Calculated properties

[rSCAN] zinc-blende MgSe (F-43m): V/N = 26.1 Å3/atom
[r²SCAN] GaPtCr4S8 (F-43m, no. 216): magnetization M = 0.80 μ_B/atom
[CHGNet 0.3.0 (machine-learned potential)] TiS2 (P42/mnm, no. 136) (remark: without LO-TO splitting): highest-frequency Γ mode without LO–TO splitting = 382 cm-1
[r2SCAN+SOC] Al2AgS3I (Cm, no. 8): electron effective mass = 0.27 m0
[mBEEF] Al2Pt2LaMg (P-3m1, no. 164): E_form = -1.09 eV per atom
[PET-OMat-S (machine-learned potential)] MgCd2HgS4 (I-42m): E_form = -0.71 eV per atom
[r²SCAN] PtSrBaO3 (C2/m, no. 12) (remark: doubtful): electron effective mass = 0.41 m0
[r2SCAN+D3(BJ)-ATM] CuAlS2 (P63/mmc): V/N = 18.3 Å3/atom; vs measured: CuAlS2 (I-42d): volume = 18.38 Å³/atom (diffraction)
[GGA-PBEsol] Ca2SrAs2 (P-3m1, no. 164), -1.2% (0001) biaxial strain: strain energy = 1.921 meV/atom, mean in-plane normal stress in the tension-positive convention = -0.860 GPa
[PET-OMat-S+D3(BJ) (machine-learned potential)] Al2In2P3As (R3m, no. 160), under uniaxial strain of +2% in the [0001] direction: V/N = 23.6 Å3/atom
[GGA-PBEsol] AlNaAsH (P63mc, no. 186), 3 GPa: lowest zone-center optical phonon frequency (negative if imaginary) = 70.12 cm-1, one-third of the trace of the high-frequency dielectric tensor = 6.869, directionally averaged long-wavelength refractive index = 2.621, birefringence Δn (n_e − n_o) = -0.470
[GGA-PBEsol] Sr5S4Se (C2/m, no. 12) (remark: doubtful): electron effective mass = 0.39 m0
[TM] Al2PSb (P3m1, no. 156), under uniaxial strain of +3% in the [11-20] direction: V/N = 24.6 Å3/atom
[GGA-PBEsol] Cd3SnSSe3 (R3m, no. 160), 1.5 GPa (remark: without LO-TO splitting): highest-frequency Γ mode without LO–TO splitting = 220 cm-1
[r²SCAN] SnIn2Rh2 (P-3m1, no. 164) (remark: without LO-TO splitting): highest-frequency Γ mode without LO–TO splitting = 195 cm-1
[r²SCAN] GaIn3Sc3N7 (R3m, no. 160), (0001) biaxial strain, ε_∥ = +1%, ε_⊥ = 0: ε_s = 69.2
[GGA-PBEsol] Zn7SeTe6 (R3m, no. 160) (remark: without LO-TO splitting): highest-frequency Γ mode without LO–TO splitting = 221 cm-1
[r²SCAN] Mg3CaAs2N6 (P1, no. 1): mass density = 3.776 g/cc, mean nearest-neighbor separation = 1.898 Å, unit-cell parameter a = 5.076 Å, length of lattice vector b = 5.883 Å, length of lattice vector c = 5.891 Å, mean nearest-neighbour (NN) distance of magnesium for a coordination number of 4 = 2.106 Å
[r2SCAN+D3(BJ)] Nb4S3Se5 (P3m1, no. 156), under uniaxial strain of -1.2% in the [1-100] direction: theoretical band gap = 0.00 eV
[r²SCAN] antifluorite Rb2Se (Fm-3m): V/N = 43.5 Å3/atom; vs measured: volume = 42.97 Å³/atom (diffraction)
[r2SCAN+D3(BJ)-ATM] LaSe2 (Immm, no. 71) (remark: without LO-TO splitting): highest-frequency Γ mode without LO–TO splitting = 287 cm-1
[rSCAN] WCaF6 (Fm-3m, no. 225): E_form = -3.08 eV per atom
[GGA-PBEsol] Na2HgBrCl3 (Amm2): E_form = -1.32 eV per atom
[r²SCAN] tetragonal NbKO3, under uniaxial strain of +2% in the [001] direction: V/N = 13.2 Å3/atom; vs measured: unstrained NbKO3 (P4mm): volume = 12.98 Å³/atom (diffraction)
[SCAN+rVV10] HfVS3Se (P3m1, no. 156): density of states within about 0.2 eV of the Fermi energy = 0.218 states/eV per atom, spin polarization near the Fermi level = 88.07 %, highest spin moment of any atom = 1.364 μ_B
[HSE06] Sb2O5 (Fdd2, no. 43): theoretical band gap = 2.74 eV; vs measured: Sb2O5 (phase not stated): band gap = 3.0 eV (anodic passive film on the metal)
[HSE06+D3] YLiI4 (P2/m, no. 10): V/N = 38.3 Å3/atom
[HSE06] Co2NiPt3Cu6 (C2/m): E_form = -0.12 eV per atom
[r²SCAN] Pt2Ti2GeSi (R3m, no. 160), under uniaxial strain of -2.25% in the [0001] direction: V/N = 17.0 Å3/atom
[r²SCAN] In2Ba3As4 (C2/c, no. 15) (remark: doubtful): one-third of the trace of the high-frequency dielectric tensor = 9.351, directionally averaged long-wavelength refractive index = 3.058
[HSE06] Al3CuAg (I4mm, no. 107): theoretical band gap = 0.00 eV
[GGA-PBEsol] Hg3MgSeSTe2 (Pm, no. 6): V/N = 30.1 Å3/atom